DFT results

formula, symmetry, system, method, calculated smallest direct gap [eV], observed
ZrSi2O6, "C222, #21", at p = 6 GPa, GGA-PBEsol, 5.333, -
LiCuIBr, "P3m1, #156", -, GW (G0W0@PBE), 2.834, -
orthorhombic FeS2, -, "(001) in-plane biaxial strain of +2%, no out-of-plane cell relaxation", GW (G0W0@PBE), 0.963, -
SrZnHf2O6, "P4/mmm, #123", -, DFT-LDA, 0.515, -
GaGe2SbS5, -, nanosheet, HSE06@PBE, 1.067, -
Y3In2Al2GaN8, "Cm, #8", "+2.4% [100] uniaxial strain, lateral dimensions fixed", PBE0+D3(BJ), 3.156, -
Ba2BiTaO6, "Amm2, #38", -, HSE06@PBE, 1.580, "Ba2BiTaO6 (R-3): band gap = 3.2 eV (film, 40 nm, optical absorption)"
w-BN, "P6_3mc, #186", -1% strain applied along the [11-20] axis, non-SCC DFTB (tight binding), 8.789, "BN (hexagonal layered, P63/mmc): smallest direct gap = 6.36 eV (film, 300 K, photocurrent excitation spectroscopy)"
wurtzite AlN, P63mc, +2.4% shear strain between [0001] and [11-20], GGA-PBE, 4.225, "unstrained AlN (hexagonal, P63mc): band gap = 6.28 eV (0 K)"
InGa2AlP4, "P-4m2, #115", +4.5% strain applied along the [001] axis, GLLB-SC, 2.278, -
Sc2In2AlN5, "I4mm, #107", +2.4% strain applied along the [001] axis, SCAN, 0.962, -
zinc-blende ZnS, "F-43m, #216", -, LAK, 2.982, "band gap = 3.6 eV (sphalerite, at Γ)"
GeSi3, "Pmn2_1, #31", -, HSE06@PBE, 1.204, -
NaLiS2, "P6_3/mmc, #194", +1.5% isotropic strain within the (0001) plane, GW (G0W0@PBE), 2.662, -
ZrSiO4, "Cmmm, #65", -, GGA-PBEsol, 1.365, -
Al5InSb6, P31m, +2% biaxial strain in the (0001) plane, GLLB-SC, 1.318, -